{"formula": "MoWS4", "sg": "Cm, #8", "case": "2D slab, 1 layer", "xc": "HSE06", "valence band maximum below the vacuum level [eV]": 6.21}
{"formula": "BiSbS3", "case": "Sn substituting for Bi in a sheet, 1 in 4", "xc": "LAK", "valence band maximum below the vacuum level [eV]": 5.67}
{"formula": "Cd3SSe2", "sg": "I-4m2", "case": "(100) surface, 8.6 Å film", "xc": "r²SCAN+D3(BJ)", "valence band maximum below the vacuum level [eV]": 6.04}
{"formula": "scandium aluminate (ScAlO3)", "sg": "R3c, #161", "case": "(11-20)-oriented surface, 7.6 Å film", "xc": "GGA-PBEsol", "valence band maximum below the vacuum level [eV]": 6.60}
{"formula": "AgCuBr2", "sg": "R3m", "case": "(11-20) surface, 4.2 Å film", "xc": "GGA-PBE", "valence band maximum below the vacuum level [eV]": 5.02}
{"formula": "(100) AlIn2Sb3 surface", "sg": "I-4m2, #119", "case": "4.5 Å film", "xc": "PBE+D3", "valence band maximum below the vacuum level [eV]": 4.82}
{"formula": "Sn3MgO4", "sg": "Pmm2, #25", "case": "2D slab, 1 layer", "xc": "PBE+D3(BJ)", "remark": "doubtful", "valence band maximum below the vacuum level [eV]": 5.32}
{"formula": "(001) SnGeO4 surface", "sg": "P-42_1m, #113", "case": "12.2 Å film", "xc": "GGA-PBEsol", "valence band maximum below the vacuum level [eV]": 5.88}
{"formula": "berndtite (tin disulfide)", "sg": "P-3m1, #164", "case": "2D slab, 1 layer", "xc": "r²SCAN+D3(BJ)", "valence band maximum below the vacuum level [eV]": 7.07, "experiment": "SnS2 (P-3m1): ionisation energy 6.44 eV (single crystal, 300 K, slight surface contamination, possible band bending, XPS)"}
{"formula": "InSb3Se3TeS2", "case": "2D slab", "xc": "rev-vdW-DF2", "remark": "doubtful", "valence band maximum below the vacuum level [eV]": 5.41}
{"formula": "(110) TlCsClI surface", "sg": "P4mm, #99", "case": "3.5 Å film", "xc": "GGA-PBE", "valence band maximum below the vacuum level [eV]": 4.94}
{"formula": "ZnHg2Te3", "case": "(010)-oriented slab, about 13 Å thick ({110} on the underlying cubic axes)", "xc": "LDA", "valence band maximum below the vacuum level [eV]": 5.03}
{"formula": "BiOBr", "case": "sheet", "xc": "LDA", "valence band maximum below the vacuum level [eV]": 7.52}
{"formula": "calcium fluoride (CaF2)", "case": "(111)-oriented slab, about 13 Å thick, with Cl for the outermost F", "xc": "r²SCAN", "valence band maximum below the vacuum level [eV]": 8.98}
{"formula": "2H β-gallium selenide", "case": "2D slab, 1 layer", "xc": "PBEsol+D3(BJ)", "valence band maximum below the vacuum level [eV]": 5.91, "experiment": "GaSe (phase not stated): ionisation energy 5.4 eV"}
{"formula": "(100) MgHg2SeTe2 surface", "sg": "I-4m2, #119", "case": "6.9 Å film", "xc": "rSCAN", "valence band maximum below the vacuum level [eV]": 5.47}
{"formula": "AlB3N4", "case": "2D slab", "xc": "MS2", "valence band maximum below the vacuum level [eV]": 5.68}
{"formula": "ZrSiC2", "sg": "P63mc", "case": "(10-10) surface, 8.5 Å film", "xc": "PBE0@PBE", "valence band maximum below the vacuum level [eV]": 3.75}
{"formula": "(0001) InScO3 surface", "sg": "R-3, #148", "case": "4.7 Å film", "xc": "HSE06", "valence band maximum below the vacuum level [eV]": 6.12}
{"formula": "(11-20) AlIn2Sb2As surface", "sg": "P3m1, #156", "case": "11.1 Å film", "xc": "PBE+D3(BJ)", "valence band maximum below the vacuum level [eV]": 4.75}
{"formula": "(110) rutile titanium dioxide surface", "sg": "P4_2/mnm, #136", "case": "16.2 Å film", "xc": "GGA-PBE", "valence band maximum below the vacuum level [eV]": 7.23, "experiment": "ionisation energy 8.2 eV ((110) face)"}
{"formula": "(11-20) wurtzite magnesium telluride surface", "case": "13.8 Å film", "xc": "HSE06", "valence band maximum below the vacuum level [eV]": 6.41}
{"formula": "(11-20) NaHFCl surface", "sg": "R3m, #160", "case": "8.1 Å film", "xc": "r²SCAN", "valence band maximum below the vacuum level [eV]": 7.52}
{"formula": "(100) Cs3BrI2 surface", "sg": "Cmmm, #65", "case": "6.3 Å film", "xc": "PW91", "valence band maximum below the vacuum level [eV]": 4.85}
{"formula": "wurtzite InN", "sg": "P63mc", "case": "(11-20) surface, 5.3 Å film", "xc": "PBE+D4", "valence band maximum below the vacuum level [eV]": 5.21}
{"formula": "Bi2OS2", "case": "2D slab", "xc": "r²SCAN", "valence band maximum below the vacuum level [eV]": 5.18}
{"formula": "Ga2TeSe", "case": "2D slab", "xc": "GGA-PBE", "remark": "doubtful", "valence band maximum below the vacuum level [eV]": 5.03}
{"formula": "osmium diselenide (OsSe2)", "sg": "Pnnm, #58", "case": "(010)-oriented surface, 14.9 Å film", "xc": "r²SCAN", "valence band maximum below the vacuum level [eV]": 5.08}
{"formula": "SO6I2", "sg": "C2/c, #15", "case": "2D slab, 2 layers", "xc": "HSE06@PBE", "valence band maximum below the vacuum level [eV]": 8.13}
{"formula": "In2TeSe", "sg": "P6_3mc, #186", "case": "2D slab, 3 layers", "xc": "rev-vdW-DF2", "remark": "doubtful", "valence band maximum below the vacuum level [eV]": 5.06}
{"formula": "germanium phosphide (GeP)", "sg": "C2/m, #12", "case": "2D slab, 2 layers", "xc": "HSE06@PBE", "valence band maximum below the vacuum level [eV]": 5.11}
{"formula": "(110) cubic aluminum arsenide surface", "case": "18.1 Å film", "xc": "HSE06", "valence band maximum below the vacuum level [eV]": 5.81, "experiment": "AlAs (F-43m): ionisation energy 6 eV"}